spinel LiV2O4 | r2SCAN | atomic volume: 9.9 A^3/atom; vs lab value: volume = 10.00 Å³/atom (295 K, diffraction)
Mo2Fe3Si in P63/mmc | r2SCAN | atomic volume: 12.7 A^3/atom